Calculated properties

Task: estimate the GGA-PBE result for Sn2GeSiO8 [Cmmm, orthorhombic] (under biaxial strain of +1.5% in the (001) plane).
Answer: longest distance from Sn to its first shell of neighbours 2.148 Å and strain normal to the (001) plane -0.929 %

Task: estimate the GGA-PBEsol result for cubic PbZrO3 [Pm-3m].
Answer: shear modulus (Hill average) 82.30 GPa, Young's modulus (Hill average) 212.6 GPa, elastic constant C11 327.4 GPa, elastic constant C12 91.30 GPa and elastic constant C44 64.42 GPa
When PbZrO3 (Pm-3m) is measured, the C11 is 180 GPa (cubic perovskite, single crystal, paraelectric phase, just above Tc, slightly clamped, Brillouin light scattering) and the C44 is 62.6 GPa (cubic perovskite, single crystal, paraelectric phase, close to the antiferroelectric transition temperature, Brillouin light scattering).

Task: estimate the PET-OMat-S (machine-learned potential) result for Nb3HfSi4 [Pm, monoclinic].
Answer: lowest optical phonon at the zone centre (negative if imaginary) 132.6 cm⁻¹

Q: What does rev-vdW-DF2 give for molybdite (molybdenum trioxide)?
A: The energy relative to the Cmcm structure is -17.60 meV/atom.

Task: estimate the MACE-MPA-0 (machine-learned potential) result for Cr4InAgSe8 [F-43m, cubic] (under biaxial strain of -1.5% in the (111) plane).
Answer: energy relative to the unstrained cell 3.364 meV/atom and mean in-plane stress, positive in tension -1.591 GPa

Q: What does rVV10 give for FeMn2 [P-3m1] (remark: doubtful)?
A: The formation energy is 0.07 eV/atom.

Q: What does GGA-PBE give for rhenium trioxide (ReO3) [P6_322, hexagonal] (under biaxial strain of -1.5% in the (0001) plane)?
A: The volume is 11.3 Å³/atom.
In experiments on unstrained ReO3 (Pm-3m), the volume is 13.02 Å³/atom (diffraction).

Task: estimate the rev-vdW-DF2 result for GeF2 [Fm-3m].
Answer: volume 13.8 Å³/atom
Experiment gives GeF2 (P212121) a volume of 16.73 Å³/atom (diffraction).

Q: What does PBE+U give for Rh3VO6 [Cmmm, orthorhombic]?
A: The volume is 11.0 Å³/atom.

Q: What does GGA-PBE give for Lu4O3S3 [Cm]?
A: The theoretical smallest direct gap is 1.953 eV.

Q: What does GGA-PBEsol give for Sn8PtPd [C222, orthorhombic] (uniaxial [100] strain of -1.5%)?
A: The theoretical band gap is 0.00 eV.

Task: estimate the GGA-PBE result for Ta4ZrC5 [C2/m, monoclinic] (under biaxial strain of -2.4% in the (001) plane).
Answer: volume 11.1 Å³/atom

Task: estimate the LDA result for In2Cu [Amm2, orthorhombic] (P = 2 GPa).
Answer: theoretical band gap 0.00 eV

Task: estimate the WC result for Sn2ZrAg2Sr [R3m, rhombohedral] ((0001) in-plane biaxial strain of +1.6%, no out-of-plane cell relaxation).
Answer: theoretical band gap 0.00 eV

Task: estimate the CHGNet 0.3.0 (machine-learned potential) result for Ga2In2PSbAs2 [C2, monoclinic] (P = 4 GPa).
Answer: volume 25.0 Å³/atom

Q: What does HSE06@PBE give for PbCaF4 [R-3m, rhombohedral] (under biaxial strain of +2% in the (0001) plane)?
A: The theoretical band gap is 5.93 eV.

Task: estimate the LDA result for MnPt2Pd9 [P-3m1].
Answer: largest spin moment on one atom 3.836 μB

Q: What does MACE-MPA-0 (machine-learned potential) give for Li6CdZn [R-3m] (-3.6% biaxial strain in the (0001) plane, other dimensions held)?
A: The energy relative to the unstrained cell is 7.525 meV/atom and the mean in-plane stress, positive in tension is -2.025 GPa.

Q: What does r²SCAN+rVV10 give for In2SeS [P-6m2, hexagonal]?
A: The theoretical band gap is 0.93 eV.

Q: What does CHGNet 0.3.0 (machine-learned potential) give for Nb5TaN6 [P-62m, hexagonal] (under biaxial strain of +1.6% in the (0001) plane)?
A: The volume is 10.9 Å³/atom.

Task: estimate the MACE-MPA-0 (machine-learned potential) result for CrHf3N4 [C2/m, monoclinic].
Answer: volume 11.0 Å³/atom

Q: What does LDA give for SnPb8SiGe2 [I4/mmm, tetragonal]?
A: The density is 9.178 g/cm³, the mean distance to the nearest neighbour is 3.015 Å, the lattice constant a is 7.164 Å, the lattice constant c is 13.75 Å and the mean distance from the Pb site to its 10 nearest neighbours is 3.345 Å.

Task: estimate the PET-MAD-S 1.6 (machine-learned potential) result for GeSi3C6 [Cm, monoclinic].
Answer: formation energy 0.55 eV/atom

Task: estimate the GGA-PBEsol result for GaInPtLi [F-43m, cubic].
Answer: density of states within about 0.2 eV of the Fermi level 0.230 states/eV per atom, mean Fermi velocity 10.87 10⁵ m/s, shear modulus (Hill average) 27.46 GPa, Young's modulus (Hill average) 75.87 GPa, elastic constant C11 123.4 GPa and elastic constant C12 98.24 GPa